{"compound": "Gd₂Ti₂O₇ pyrochlore", "method": "r²SCAN", "ΔEf [eV per atom]": -3.6, "measured": "formation enthalpy -3823 kJ/mol (high-temperature oxide melt solution calorimetry)"}
{"compound": "beta-Ca₂SiO₄", "space_group": "No. 14", "method": "r²SCAN0", "volume [Å3/atom]": 12, "measured": "volume 12.38 Å³/atom (diffraction)"}